Simulation summary

| crystal | space group | case | method | remark | volume [Å3/atom] | measured |
|---|---|---|---|---|---|---|
| Cs2SnBrClI4 | I4mm | - | PBEsol | - | 40.3 | - |
| Hf2Ti3N5 | Immm | - | r2SCAN | - | 10.4 | - |
| HfPt2TaTe8 | P2/m, no. 10 | - | PET-MAD-S 1.6 (machine-learned potential) | doubtful: it relaxed to a cell whose proportions differ from the given one's by over 8% | 29.0 | - |
| Cl6Cs2KY | Fm-3m, no. 225 | - | PBEsol | - | 34.1 | - |
| KMnP | P4/nmm, no. 129 | - | PBE | not the ground state | 25.6 | volume = 23.36 Å³/atom (diffraction) |
| SnZn3O4 | P3m1 | at 2 GPa | PET-OMat-S (machine-learned potential) | - | 13.6 | - |
| Pb2S2Ti3 | R-3m, no. 166 | - | PBEsol | - | 20.0 | - |
| CNTiZr | R3m, no. 160 | - | PET-OMat-S (machine-learned potential) | - | 11.3 | - |